Computed values

Formula; Symmetry; System; Functional; V/N [Å3/atom]; measured
WMoS2Se2; Cm; +0.8% uniaxial strain along [010]; GFN1-xTB (tight binding); 18.2; -
Bi2Te3; R-3m; +1.2% biaxial strain in the (0001) plane; GFN1-xTB (tight binding); 30.4; unstrained Bi2Te3 (R-3m): volume 33.95 Å³/atom (diffraction)
HfZr2Zn; Fm-3m; -; PET-OMat-S (machine-learned potential); 20.5; -
MgCuO2; P-6m2; -; PBE; 11.2; -
SrAg4AsSb; R3m; -2.4% uniaxial strain along [0001]; PBE+D4; 21.5; -
cubic Laves phase HfV2; -; -1% biaxial strain in the (001) plane; SevenNet-0 (machine-learned potential); 16.3; unstrained HfV2 (Fd-3m): volume 16.54 Å³/atom (diffraction)
Hf3Ru3BiAs2; P3; +4.5% biaxial strain in the (0001) plane; PBEsol; 17.7; -
V2MnNi3Ga2; Pn-3m; -; PBE; 12.1; -